DFT results

PBEsol run on InGa5PSb5 [Pmm2] finished: formation energy per atom = -0.1 eV/atom
HSE06 run on B5P3Sb2 [R3m] finished: V/N = 14 A^3/atom
MACE-MPA-0 (machine-learned potential) run on Cd3ZnSe3Te [Cm], -0.75% [100] uniaxial strain finished: V/N = 30 A^3/atom
PET-OMAD-S (machine-learned potential) run on Mg5Y3 [I4/mmm] finished: V/N = 25 A^3/atom
r²SCAN+D3(BJ)-ATM run on CaO, -0.8% biaxial strain parallel to (111) (remark: without LO-TO splitting) finished: maximum zone-center phonon frequency (no LO-TO splitting) = 300 cm⁻¹ [experiment: unstrained CaO (Fm-3m): highest zone-centre phonon = 295 cm⁻¹ (infrared dielectric response)]
HSE12 run on LaPtSi [I41md] (remark: without LO-TO splitting) finished: maximum zone-center phonon frequency (no LO-TO splitting) = 324 cm⁻¹
HISS run on CuSbS [Pnma] finished: V/N = 23 A^3/atom
PBEsol run on LiCl2 [P-1] finished: a = 4.055 angstrom, lattice constant b = 4.120 angstrom, lattice parameter c = 9.320 angstrom, ρ = 1.907 g/cm^3, average nearest-neighbor distance ⟨d_NN⟩ = 2.266 angstrom